{"formula": "pseudobrookite magnesium dititanate(001) surface", "case": "10.1 Å film", "xc": "PBE", "calculated electronic band gap [eV]": 2.18, "measured": "bulk MgTi2O5 (pseudobrookite, Cmcm): band gap = 3.4 eV"}
{"formula": "β-NaFeO2-type LISe(010) surface", "case": "4.2 Å film", "xc": "PBEsol", "calculated electronic band gap [eV]": 2.28, "measured": "bulk LiInSe2 (Pna21): band gap = 2.83 eV (300 K, UV-vis-NIR transmission)"}
{"formula": "orthorhombic Cd2SSe(100) surface", "sg": "Pmn21, no. 31", "case": "4.2 Å film", "xc": "HSE06@PBE", "calculated electronic band gap [eV]": 3.16}
{"formula": "MoAl2", "sg": "Cmmm", "case": "(010) surface, 12.1 Å film", "xc": "PBE", "calculated electronic band gap [eV]": 0.00, "measured": "bulk MoAl2 (phase not stated): band gap = 0 eV (metallic, no gap)"}
{"formula": "tetragonal lanthanum carbide(001) surface", "case": "19.6 Å film", "xc": "LDA", "calculated electronic band gap [eV]": 0.00, "measured": "bulk LaC2 (I4/mmm): band gap = 0 eV (a metal, no gap)"}
{"formula": "rhombohedral Mg2Sn2As3(11-20) surface", "sg": "R3m, no. 160", "case": "8.1 Å film", "xc": "r2SCAN", "calculated electronic band gap [eV]": 0.75}
{"formula": "cubic barium titanium oxide", "xc": "r2SCAN", "calculated electronic band gap [eV]": 2.15, "measured": "band gap = 3.41 eV (thermal gap from high-temperature equilibrium conductivity (above 600 C), conductivity minimum vs PO2)"}
{"formula": "monoclinic CrPSe4", "sg": "C2/m, no. 12", "case": "2D sheet, 1 layer", "xc": "HSE06", "calculated electronic band gap [eV]": 1.16}
{"formula": "trigonal potassium hexafluoroplatinate (K2PtF6)", "sg": "P-3m1, no. 164", "case": "(10-10) surface plane, 5.1 Å film", "xc": "r2SCAN", "calculated electronic band gap [eV]": 2.86}
{"formula": "monoclinic WMoS4", "sg": "Pm, no. 6", "case": "2D sheet, 3 layers", "xc": "LDA", "calculated electronic band gap [eV]": 0.97, "measured": "WMoS4 (alloy, P63/mmc): band gap = 2.2 eV (1 layer, 300 K, scanning tunnelling spectroscopy)"}
{"formula": "aluminium arsenide (AlAs)", "case": "(110) surface plane, 14.2 Å film", "xc": "HSE06@PBE", "calculated electronic band gap [eV]": 1.52, "measured": "bulk AlAs (cubic, F-43m): band gap = 2.16 eV (indirect)"}
{"formula": "GaAlO3", "case": "(0001) film, about 9 Å thick", "xc": "BLYP", "calculated electronic band gap [eV]": 3.50}
{"formula": "hexagonal tungsten disulphide (WS2)", "sg": "P63/mmc, no. 194", "case": "2D sheet, 4 layers", "xc": "PBE+D3(BJ)", "calculated electronic band gap [eV]": 1.06, "measured": "WS2 (P63/mmc): band gap = 2.38 eV (nanostructure, 1 layer, 300 K, scanning tunnelling spectroscopy)"}
{"formula": "trigonal Ir2ZnSi2", "sg": "P-3m1, no. 164", "xc": "WC", "calculated electronic band gap [eV]": 0.00}
{"formula": "orthorhombic TiSi2O6", "sg": "C222, no. 21", "xc": "B3LYP", "calculated electronic band gap [eV]": 6.18}
{"formula": "trigonal Zn2SSe(11-20) surface", "sg": "P3m1, no. 156", "case": "3.9 Å film", "xc": "PBE", "calculated electronic band gap [eV]": 2.90}
{"formula": "tetragonal Ba2BiNbO6", "sg": "I4/m, no. 87", "xc": "HSE06@PBE", "calculated electronic band gap [eV]": 3.50, "measured": "Ba2BiNbO6 (double perovskite, R-3): band gap = 2.8 eV (film, 300 K, UV-vis-NIR absorption)"}
{"formula": "h-ZrRuP", "sg": "P-62m", "xc": "PBE", "calculated electronic band gap [eV]": 0.00, "measured": "band gap = 0 eV (a metal, no gap)"}
{"formula": "trigonal NbSSe", "sg": "P3m1, no. 156", "case": "2D sheet, 3 layers", "xc": "LDA", "calculated electronic band gap [eV]": 0.00}
{"formula": "rhombohedral Sb2SSeTe", "sg": "R3m, no. 160", "xc": "HSE06", "calculated electronic band gap [eV]": 0.71}
{"formula": "rhombohedral thallium bismuth ditelluride (TlBiTe2)", "sg": "R-3m, no. 166", "case": "(11-20) surface plane, 9.0 Å film", "xc": "PBEsol", "calculated electronic band gap [eV]": 0.58}
{"formula": "tetragonal tin antimonide (SnSb)", "sg": "P4/mmm, no. 123", "case": "(100) surface plane, 15.5 Å film", "xc": "LDA", "calculated electronic band gap [eV]": 0.00, "measured": "bulk SnSb (alloy, R-3m): band gap = 0 eV (metallic, no gap)"}
{"formula": "AgTlTe", "sg": "Pnma", "xc": "HSE06@PBE", "calculated electronic band gap [eV]": 1.13}
{"formula": "GaNO4", "sg": "I-4", "case": "(100) surface, 4.5 Å film", "xc": "HSE06@PBE", "calculated electronic band gap [eV]": 5.25}